Crystal & Space group & Case & measured & Method & Remark & Result \\
\hline
GaAlN2 & R-3m & +4.5% shear strain between [0001] and [1-100] & - & MACE-MPA-0 (machine-learned potential) & - & energy difference ΔE with respect to the unstrained lattice 5.949 meV/atom; shear component of the stress tensor 4.697 GPa \\
SrRhIrGe$_{2}$ & I$\bar{4}$m2, No. 119 & - & - & r²SCAN & - & DOS near E$_{F}$ (about ±0.2 eV) 0.249 states/eV per atom; unscreened plasma energy averaged over polarisation directions 3.995 eV; basal-plane Drude plasma energy ħω_p 3.412 eV; intraband plasma frequency ω$_{p}$ (E ∥ c) 4.959 eV; orientation-averaged ρλ product 22.21 10⁻¹⁶ Ω m²; resistivity–mean free path product in the basal plane 26.97 10⁻¹⁶ Ω m² \\
ordered Mg$_{0.5}$Zn$_{0.5}$Lu & Fm$\bar{3}$m, No. 225 & - & - & r²SCAN & - & λ 0.357; mean free path l$_{e}$ of conduction electrons at 300 K 4.831 nm \\
Na$_{5}$CuO$_{2}$Te & P4/mmm, No. 123 & - & - & PBEsol & - & bulk modulus 34 GPa \\
B2PAs & I-42d & - & - & PET-OMat-S+D3(BJ) (machine-learned potential) & - & V/N 12 Å3/atom \\
NiCu$_{4}$ & I4/m, No. 87 & +2.4% isotropic strain within the (001) plane & - & PET-OMAD-S (machine-learned potential) & without LO-TO splitting & highest optical phonon frequency at Γ 235 cm^-1 \\
YCrF$_{6}$ & R$\bar{3}$, No. 148 & -4.5% isotropic strain within the (0001) plane & - & HSE06 & without LO-TO splitting & highest optical phonon frequency at Γ 635 cm^-1 \\
Cu$_{2}$O & Pn$\bar{3}$m, No. 224 & P = 8 GPa & - & PBEsol & - & frequency of the lowest Γ-point optical mode (negative values denote imaginary frequencies) 61.01 cm^-1 \\
HfTiC & Fmmm & - & - & r²SCAN & - & V/N 13 Å3/atom \\
Al2InGa & P4/mmm & - & - & SG4 & doubtful & DOS near E$_{F}$ (about ±0.2 eV) 0.402 states/eV per atom; average Fermi velocity 11.95 10⁵ m/s \\
ordered Hf$_{0.5}$Zr$_{0.5}$Mn$_{2}$ & F$\bar{4}$3m, No. 216 & - & - & HSE06 & - & DOS near E$_{F}$ (about ±0.2 eV) 0.668 states/eV per atom; spin polarization around the Fermi energy -39.65 %; largest on-site spin moment 3.816 μB \\
Ca2SeH2 & I4/mmm & - & - & LDA & - & effective mass of electrons 0.44 m₀ \\
LiMgLaPd$_{2}$ & I$\bar{4}$m2, No. 119 & +1.6% axial strain in the [100] direction & - & r²SCAN & - & unit cell dimension c 12.60 Å; density 6.189 g/cm3; mean nearest-neighbour distance 2.784 Å; minimum first-shell coordination distance d$_{min}$ of La 3.160 Å; longest La bond length in the first coordination shell 3.164 Å; mean ε$_{trans}$ -0.515 % \\
Nb$_{2}$S & P4/nmm, No. 129 & +1% axial strain in the [110] direction & - & GFN1-xTB (tight binding) & doubtful: it relaxed to a cell whose proportions differ from the given one's by over 8%; without LO-TO splitting & highest optical phonon frequency at Γ 244 cm^-1 \\
Ti$_{2}$NbAl$_{3}$ & P$\bar{3}$m1, No. 164 & - & - & PET-OMAD-S (machine-learned potential) & - & heat of formation -0.3 eV/atom \\
NiAs-type NbS & P6$_{3}$/mmc, No. 194 & - & volume = 15.42 Å³/atom (diffraction) & AM05 & - & V/N 15 Å3/atom \\